α-WB [I41/amd]
functional: MACE-MPA-0 (machine-learned potential)
mean atomic volume: 10 Å^3/atom
experiment: volume = 10.27 Å³/atom (diffraction)

cubic Li3Bi
functional: PBE+D3(BJ)
lowest q = 0 optical phonon frequency ν_opt (minus sign if imaginary): 189.8 cm-1

In5P2As3 [Imm2], -1% biaxial strain in the (010) plane
functional: GFN1-xTB (tight binding)
strain-induced change in total energy: 1.455 meV per atom
average in-plane stress (tensile positive): -0.839 GPa

WSnSe4 [P3m1, No. 156]
functional: rSCAN
N(E) within ~0.2 eV of E_F: 0.260 states/eV per atom

YCrO3 [R-3c, No. 167]
functional: LDA
remark: not the ground state; doubtful
maximum atom-resolved spin moment: 2.653 μB
experiment: YCrO3 (orthorhombic perovskite, Pnma): ordered moment = 3 μB (for Cr, neutron diffraction)

SnSb2S2Te2, nanosheet, under an in-plane biaxial strain of -0.5%
functional: revPBE
remark: doubtful
IP: 4.4 eV

Ir4Ni4Ge3Si5 [Pm, No. 6]
functional: PBEsol
mean atomic volume: 14 Å^3/atom

Si
functional: MS2
mean atomic volume: 20 Å^3/atom
experiment: volume = 20.02 Å³/atom (diffraction)

Ni3Au3Sn2 [R-3m, No. 166], +1.5% equibiaxial strain in (11-20)
functional: PBE
N(E) within ~0.2 eV of E_F: 0.459 states/eV per atom

WC-type TaC
functional: PBEsol
N(E) within ~0.2 eV of E_F: 0.809 states/eV per atom
mean carrier speed at the Fermi energy: 3.762 10⁵ m/s
Drude ħω_p (rms average over x, y and z): 5.592 eV
ab-plane unscreened plasma frequency: 6.002 eV
c-axis unscreened plasma energy: 4.665 eV
orientationally averaged ρλ figure of merit: 6.812 10⁻¹⁶ Ω m²
experiment: TaC (Fm-3m): plasma energy = 7.9 eV (fit to optical phase data)

Ga5AlN6 [P3m1, No. 156], uniaxial strain ∥ [11-20]: +0.5%
functional: GFN1-xTB (tight binding)
mean atomic volume: 13 Å^3/atom

CaTeO4 [P6222, No. 180]
functional: MACE-MPA-0 (machine-learned potential)
lowest q = 0 optical phonon frequency ν_opt (minus sign if imaginary): -37.84 cm-1

WMoS2Te2 [P3m1, No. 156], +0.75% equibiaxial strain in (0001)
functional: PBE+D3(BJ)
strain-induced change in total energy: 1.433 meV per atom
average in-plane stress (tensile positive): 1.569 GPa

Ti3V2N5 [R-3m, No. 166], pressure: 20 GPa
functional: r2SCAN
remark: doubtful
N(E) within ~0.2 eV of E_F: 0.447 states/eV per atom

CoCu2Al2 [R3m, No. 160], -1% equibiaxial strain in (0001)
functional: PET-OMat-S (machine-learned potential)
strain-induced change in total energy: 1.822 meV per atom
average in-plane stress (tensile positive): -2.293 GPa

ScGe2InTe5 [P3m1, No. 156]
functional: PBE
remark: doubtful
N(E) within ~0.2 eV of E_F: 0.125 states/eV per atom

TaCrMoC3 [P3m1, No. 156], +1% equibiaxial strain in (0001)
functional: r2SCAN
net magnetization: 0.3 Bohr magnetons per atom

LiInTe2 [R3m, No. 160]
functional: PET-OMat-S+D3(BJ) (machine-learned potential)
ΔE_f: -0.5 eV atom⁻¹

Nb3WO8 [P2/m, No. 10]
functional: PET-MAD-S 1.6 (machine-learned potential)
K_0: 222 GPa

FePd [P63/mmc, No. 194]
functional: MACE-MPA-0 (machine-learned potential)
K_0: 165 GPa

InGaO3 [R3c], on the lattice of InAlO3
functional: rSCAN
calculated band gap E_g: 2.7 eV
experiment: unstrained InGaO3 (β-Ga2O3 type, C2/m): band gap = 3.3 eV (approximate)

Cu2GaN2I [I-4m2]
functional: WC
calculated band gap E_g: 0.0 eV

MnNiAs [Pmm2]
functional: PBE
N(E) within ~0.2 eV of E_F: 0.519 states/eV per atom
degree of spin polarisation around E_F: -44.36 %
maximum atom-resolved spin moment: 2.856 μB

LaYLu2O6 [R32, No. 155]
functional: HSE06@PBE
calculated band gap E_g: 5.7 eV

Ge3Si3N8 [R3]
functional: PET-OMat-S (machine-learned potential)
mean atomic volume: 11 Å^3/atom

ordered Ga0.5Al0.5As [Cm, No. 8], uniaxial strain ∥ [100]: -0.75%
functional: PBEsol
mean atomic volume: 23 Å^3/atom

TiTaNbN3 [Pmm2, No. 25]
functional: PET-MAD-S 1.6 (machine-learned potential)
K_0: 271 GPa

LiPb [Pmmn, No. 59]
functional: PBE+D3(BJ)
N(E) within ~0.4 eV of E_F: 0.356 states/eV per atom

Pt2Al3 [P-3m1], at 16 GPa
functional: rVV10
N(E) within ~0.2 eV of E_F: 0.165 states/eV per atom

WMnB8 [P2/m, No. 10]
functional: PET-OMat-S (machine-learned potential)
remark: without LO-TO splitting
highest Γ-point phonon frequency: 940 cm-1

NiAs-type PtPb
functional: PBEsol
resistivity–mean free path product in the basal plane: 8.518 10⁻¹⁶ Ω m²
ρ_0 × λ (∥ c): 14.74 10⁻¹⁶ Ω m²

PbTe, nanosheet
functional: PBEsol
mean nearest-neighbour (NN) spacing: 2.987 Å
out-of-plane distance between the outermost atoms: 3.150 Å
lattice parameter a: 4.418 Å
cell parameter along the b axis: 11.94 Å
mean Pb-site bond distance (CN = 5): 3.214 Å